Computed values

When rock-salt titanium carbide (-0.8% isotropic strain within the (001) plane) is calculated with DFT-PBEsol, the electronic DOS in a window of about ±0.2 eV centered on the Fermi energy is 0.148 states/eV per atom, the free-carrier plasma energy averaged over all directions is 3.628 eV, the in-plane Drude plasma frequency is 3.629 eV, the c-axis unscreened plasma energy is 3.627 eV, the direction-averaged resistivity scaling figure of merit (ρ0λ) is 22.98 10⁻¹⁶ Ω m² and the resistivity–mean free path product in the basal plane is 23.18 10⁻¹⁶ Ω m².
When hexagonal close-packed lutetium is calculated with DFT-PBEsol, the resistivity–mean free path product in the basal plane is 13.50 10⁻¹⁶ Ω m² and the ρ0 × λ (∥ c) is 5.842 10⁻¹⁶ Ω m².
As measured, Si (phase not stated) at ambient pressure has a hole mass of 0.16 m_e (smallest effective mass). We ran rSCAN on hexagonal diamond silicon [P6_3/mmc, #194] (pressurized to 2 GPa) and found that its hole eff. mass (directional harmonic avg.) is 0.250 m_0.
We ran PET-OMAD-S (machine-learned potential) on Pb2ZnTe3 [P-3m1] (remark: without LO-TO splitting) and found that its maximum zone-center phonon frequency (no LO-TO splitting) is 126 1/cm.
When AgCuAl2 [R3m] is calculated with DFT-PBEsol, the electronic DOS in a window of about ±0.2 eV centered on the Fermi energy is 0.277 states/eV per atom, the mean Fermi velocity ⟨vF⟩ is 9.065 10⁵ m/s, the isotropic shear modulus μ (Hill approximation) is 42.22 GPa, the E_Hill is 112.2 GPa, the elastic tensor component C11 is 151.4 GPa and the elastic tensor component C12 is 87.33 GPa.
Measurements on CuAlS2 (I-42d) find a = 5.323 Å and a density of 3.45 g/cm³. We ran DFT-PBEsol on chalcopyrite copper aluminum disulfide and found that its unit-cell parameter a is 5.258 Å, its c-axis lattice parameter is 10.46 Å, its ρ_calc is 3.552 g/cm^3, its mean NN distance is 2.269 Å and its mean interatomic distance between copper and its 4 nearest neighbouring atoms is 2.279 Å.
Experimentally, Ag (Fm-3m) at ambient pressure has a density of 10.5 g/cm³ (bulk). Experimentally, Ag (fcc, Fm-3m) at ambient pressure has a = 4.086 Å (298 K). When Ag [Fm-3m] (at 4.5 GPa) is calculated with DFT-PBEsol, the unit-cell parameter a is 4.006 Å, the ρ_calc is 11.14 g/cm^3, the mean NN distance is 2.833 Å, the d_min(Ag–first shell) is 2.833 Å, the d_max from Ag to its first coordination shell is 2.833 Å and the relative volume variation is -3.377 %.
We ran GFN1-xTB (tight binding) on Si4Ge3C [P-43m, #215] and found that its electronic DOS in a window of about ±0.4 eV centered on the Fermi energy is 0.169 states/eV per atom and its E_mix (ref. SiC and SiGe, both F-43m) is 138.4 meV atom⁻¹.
Experiment gives unstrained SrC2 (I4/mmm) a volume of 19.09 Å³/atom (diffraction). We ran DFT-r2SCAN on CaC2-type strontium carbide ([110] axis strained uniaxially by +1%) and found that its average volume per atom is 19.3 Å^3/atom.
When ZrTa2C3 [Immm, #71] is calculated with DFT-PBE, the electronic DOS in a window of about ±0.2 eV centered on the Fermi energy is 0.295 states/eV per atom.
Measurements on Y (P63/mmc) find a shear modulus of 25.5 GPa (α), a Young's modulus of 63.5 GPa (hexagonal), a C11 of 77.9 GPa (hcp, single crystal, 300 K), a C12 of 29.2 GPa (α, single crystal), a C13 of 21 GPa (hcp, single crystal, 300 K) and a C33 of 76.9 GPa. When hcp yttrium is calculated with PET-OMAD-S (machine-learned potential), the isotropic shear modulus μ (Hill approximation) is 21.50 GPa, the E_Hill is 53.83 GPa, the elastic tensor component C11 is 64.48 GPa, the elastic tensor component C12 is 19.66 GPa, the elastic tensor component C13 is 23.05 GPa and the elastic tensor component C33 is 64.74 GPa.
When 2H-tin disulfide [P-3m1, #164] (pressurized to 3 GPa) is calculated with PET-OMat-S+D3(BJ) (machine-learned potential), the lowest zone-centre optic mode frequency (negative when imaginary) is 211.7 1/cm.
In the lab, LiNi2Sn (Fm-3m) shows a volume of 13.25 Å³/atom (diffraction). When LiNi2Sn [Fm-3m, #225] is calculated with SCAN, the average volume per atom is 12.9 Å^3/atom.
Experimentally, CaZn2As2 (P-3m1) has a volume of 21.03 Å³/atom (diffraction). When CaZn2As2 [P-3m1, #164] is calculated with PET-MAD-S 1.6 (machine-learned potential), the average volume per atom is 20.8 Å^3/atom.
We ran DFT-PBEsol on ScInN2 [P4/nmm, #129] and found that its electron effective mass m* is 0.29 m_0.
We ran DFT-PBEsol on Ga4AsP3 [P-43m, #215] and found that its ρ_calc is 4.481 g/cm^3, its mean NN distance is 2.371 Å, its unit-cell parameter a is 5.491 Å, its mean interatomic distance between arsenic and its 4 nearest neighbouring atoms is 2.420 Å and its mean interatomic distance between phosphorus and its 4 nearest neighbouring atoms is 2.364 Å.